Rh3Si2Te4 (P21/c) / r2SCAN+rVV10 / average volume per atom 20.7 A^3/atom
NaTaTe2 (Cm) / r2SCAN+rVV10 / average volume per atom 25.8 A^3/atom
RbKSr2F6 (Pmc21) / r²SCAN / average volume per atom 19.5 A^3/atom
Ag2TiO3 (C2/m) / r2SCAN+rVV10 / average volume per atom 13.1 A^3/atom; vs observed: Ag2TiO3 (C2/c): volume 13.18 Å³/atom (diffraction)
Ba2GaSbO6 (Fm-3m) / r2SCAN+rVV10 / average volume per atom 13.0 A^3/atom
Re3Ge3As4 (Im-3m) / r²SCAN / average volume per atom 16.9 A^3/atom
YIr2Si2 (P4/nmm) / r²SCAN / average volume per atom 16.6 A^3/atom; vs observed: volume 16.12 Å³/atom (293 K, diffraction)
Rb2LiYF6 (Fm-3m) / r²SCAN / average volume per atom 15.5 A^3/atom
Rh3TeS (R3) / r²SCAN / average volume per atom 17.6 A^3/atom
USiAs (P21/m) / r²SCAN / average volume per atom 21.0 A^3/atom
Ba3ScTe2Se3 (P63/mcm) / r2SCAN+rVV10 / average volume per atom 31.2 A^3/atom
CaSnS3 (C2/c) / r2SCAN+rVV10 / average volume per atom 25.5 A^3/atom
BaSnAs2O6 (R-3m) / GGA-PBEsol / average volume per atom 15.1 A^3/atom
RaNi2Si2 (Cmcm) / r2SCAN+rVV10 / average volume per atom 20.3 A^3/atom
LaLuAl2O6 (Pmn21) / r2SCAN+rVV10 / average volume per atom 10.4 A^3/atom
BaRu2AsP (P4/mmm) / r²SCAN / average volume per atom 20.7 A^3/atom
Bi2UO6 (P-3m1) / r²SCAN / average volume per atom 13.9 A^3/atom
Ba2LaTaO6 (C2/m) / r²SCAN / average volume per atom 16.2 A^3/atom
LuYF6 (P-6) / r²SCAN / average volume per atom 13.0 A^3/atom
Bi2O2Se (I4/mmm) / r2SCAN+rVV10 / average volume per atom 18.3 A^3/atom; vs observed: volume 18.49 Å³/atom (diffraction)
CdI2-type MgBr2 / r2SCAN+rVV10 / average volume per atom 26.4 A^3/atom
AcCuGe (P63/mmc) / r²SCAN / average volume per atom 24.0 A^3/atom
CdBeSiSe4 (I-4) / r2SCAN+rVV10 / average volume per atom 23.2 A^3/atom
YTeCl (Pmmn) / vdW-DF-cx / average volume per atom 32.4 A^3/atom